ScNbO₄ [P4̄m2] by GW (G0W0 from PBE) => calculated band gap E_g 2.94 eV; vs expt.: ScNbO4 (monoclinic wolframite-type, P2/c): band gap = 4.8 eV (powder, UV-vis diffuse reflectance)
Ni3Ag2Cu3Pd4 [P3m1] by vdW-DF-C09 (remark: doubtful) => electronic density of states near the Fermi level (within about 0.4 eV) 0.888 states/eV per atom, degree of spin polarisation around E_F -55.58 %
NaVO₂F₂ [P2₁/m] by PBE+U => V/N 13.5 Å³ per atom; vs expt.: NaVO2F2 (P21): volume = 12.96 Å³/atom (diffraction)
In₂Ga₃AlP₆ [P3m1] by PET-MAD-S 1.6 (machine-learned potential) => bulk modulus B 74 GPa